Computed values

Compound  Space group  System  Theory  Remark  Result  lab value
TbB2C2  P4/mbm  -  r²SCAN  -  compression modulus 189 GPa  -
Mo5P6  Pm  -  r²SCAN  -  ρ 6.67 g/cm3; energy relative to competing phases 46 meV/atom; cohesive energy per atom 5.03 eV/atom; density of states at the Fermi level 0.34 per eV per atom  -
AgAlI3Br  Pnma, no. 62  -  r²SCAN+rVV10  -  atomic volume 38 Å³ per atom  -
Ba2TaGaAs4(100) slab  I-4, no. 82  -  r²SCAN  -  surface formation energy 0.4 J/m2  -
LiBaP(001) slab  P4/nmm, no. 129  -  r²SCAN  -  surface formation energy 0.3 J/m2  -
LiZn6NbMo16O56  P1  -  r²SCAN  -  atomic volume 18 Å³ per atom  -
Ag2In2SeS3  C2, no. 5  -  r²SCAN+rVV10  -  calculated minimum direct energy gap 0.69 eV  -
AlIrI2Br4  P-1  Be on Al's site  r²SCAN+rVV10, against HSE06's band edges  -  EA − EV 1.28 eV; deepest defect level measured from the nearest band edge 1.28 eV  -
low-temperature phase MnBi(21-30) slab  -  -  r²SCAN+rVV10  -  work function φ 4.3 eV  -
ZnTa2N4(311) slab  Fd-3m, no. 227  -  r²SCAN  -  surface formation energy 1.7 J/m2  -
EuBr2  Pa-3  -  HSE  -  calculated electronic band gap 3.4 eV  -
PbBi25MnThSe18S3(001) slab  P1, no. 1  -  r²SCAN+rVV10  -  surface formation energy 0.2 J/m2  -
Mg3WN4  Pm, no. 6  -  r²SCAN+rVV10  -  compression modulus 135 GPa  -
ordered GaAs0.25P0.75  P-43m, no. 215  -  r²SCAN  -  compression modulus 84 GPa  -
GeMoO2(PO4)  P2_1/c, no. 14  -  r²SCAN+U+rVV10  -  total magnetic moment per atom 0.0 μB/atom  -
SnTa4O11  P2/c, no. 13  -  r²SCAN  -  heat of formation -2.9 eV/atom  -
HfNb4Si2Sb  C2/m, no. 12  -  r²SCAN  -  ρ 8.63 g/cm3; energy relative to competing phases 2 meV/atom; cohesive energy per atom 6.16 eV/atom; density of states at the Fermi level 0.47 per eV per atom  -
GdBi17As6Te18  P1, no. 1  -  r²SCAN+rVV10  -  ρ 7.63 g/cm3; cohesive energy per atom 2.85 eV/atom  -
Li2GdHfNb20O32  P1  -  r²SCAN  -  total magnetic moment per atom 0.0 μB/atom  -
NiFe2AsTe2  P21/m  -  r²SCAN  -  maximum local magnetic moment 2.98 μ_B; magnetisation μ0M 0.00 T; absolute value of the spin polarization at EF 0.00 %; lowest energy among non-FM spin configurations, referenced to FM -139 meV per magnetic atom  -
Tl6HgMoP8O16F16(11-1) slab  C2/m, no. 12  -  r²SCAN+rVV10  perhaps lowered by a distortion  surface formation energy 0.2 J/m2  -
NaLiSc2Te4  P-3m1  -  HSE  -  calculated minimum direct energy gap 2.07 eV; calculated fundamental gap including spin–orbit effects 0.98 eV  -
SrFeO3  P63/mmc  -  r²SCAN+U  -  maximum local magnetic moment 3.68 μ_B; magnetisation μ0M 0.00 T; absolute value of the spin polarization at EF 0.00 %; lowest energy among non-FM spin configurations, referenced to FM -7 meV per magnetic atom  SrFeO3 (Pm-3m): saturation moment per atom 0.7 μB (in a saturating field, 4 K, pulsed-field magnetization along [111]); SrFeO3 (perovskite, Pm-3m): ordered moment 2.7 μB (for Fe, 77 K, helical spin structure)
GaAlSb2  I-42d  -  HSE  -  calculated minimum direct energy gap 1.49 eV; calculated fundamental gap including spin–orbit effects 1.16 eV  -